formula  space group  case  measured  functional  calculated smallest direct gap [eV]
hexagonal ZnS(11-20)  -  5.8 Å slab  bulk ZnS (P63mc): band gap 3.87 eV  HSE06@PBE  3.839
PbSnSeTe  R3m, #160  -  -  PBE0@PBE  1.040
Zn5S3Se2  R3m, #160  -  -  DFT-PBEsol  1.414
InI  Cmcm, #63  -  -  HSE06@PBE  1.765
In2AlP2As  P3m1  (11-20) surface, 6.1 Å film  -  DFT-PBEsol  0.653
Al5AsSb4(11-20)  R3m, #160  8.6 Å slab  -  DFT-PBEsol  1.060
Al4P3As(010)  Cm, #8  7.8 Å slab  -  hybrid DFT (HSE06)  2.268
α-NaFeO2-type KBiS2(11-20)  -  10.4 Å slab  bulk KBiS2 (alloy, Fm-3m): band gap 1.23 eV (diffuse reflectance)  hybrid DFT (HSE06)  1.803
alpha-LiGaO2(11-20)  -  4.3 Å slab  bulk LiGaO2 (Pna21): band gap 5.2 eV  DFT-PBEsol  2.165
hexagonal La2O3(11-20)  -  9.8 Å slab  La2O3 (C-form, Ia-3): optical gap 5.6 eV (film, onset of strong absorption, UV absorption edge)  DFT (r2SCAN)  3.152
4H diamond (C)  P63/mmc  (0001) surface, 4.1 Å film, hydrogen-capped  bulk C (diamond, Fd-3m): smallest direct gap 7.4 eV (298 K)  DFT (r2SCAN)  3.437
Mg2SnSiN4  I-4, #82  -  -  TPSS  2.467
WMoO6  Pm, #6  -  -  rev-vdW-DF2  2.298
rhombohedral Bi2Se3  -  -  band gap 0.27 eV (tetradymite, 298 K)  HSE06@PBE  0.520
rock-salt TlBr  Fm-3m  (110) surface, 13.9 Å film  bulk TlBr (CsCl structure, Pm-3m): smallest direct gap 3.02 eV (4.2 K, X6+ to X6-)  HSE06@PBE  3.077
In5P3As2(100)  I-4m2, #119  8.4 Å slab  In5P3As2 (alloy, F-43m): band gap 0.93 eV (film, 4 K, photoluminescence)  PBE+D3(BJ)  1.110
rock-salt MgO(001)  -  4.2 Å slab  bulk MgO (Fm-3m): band gap 7.7 eV (direct, optical)  hybrid DFT (HSE06)  4.682
thortveitite (Sc2Si2O7)  -  (110) face, 5.0 Å slab  -  AM05  3.838
BiSbSe2Te  R3m, #160  -  BiSbSe2Te (alloy, R-3m): band gap 0.16 eV (300 K, onset of infrared transmittance)  hybrid DFT (HSE06)  0.693
HfZrSe4  P2_1/m, #11  two-dimensional crystal, 1 monolayer  -  HSE06@PBE  1.284
orthorhombic ZnGeN2  -  -  band gap 3.4 eV (direct)  PBEsol+D3  1.966
MgZnO2  P4/mmm, #123  -  MgZnO2 (alloy, P63mc): band gap 4.5 eV (film)  DFT-PBEsol  2.834
PbSnO2  P4mm  sheet, 3 layers  -  hybrid DFT (HSE06)  0.330
BaSrO2(110)  P4/mmm, #123  10.9 Å slab  -  DFT-PBE  1.941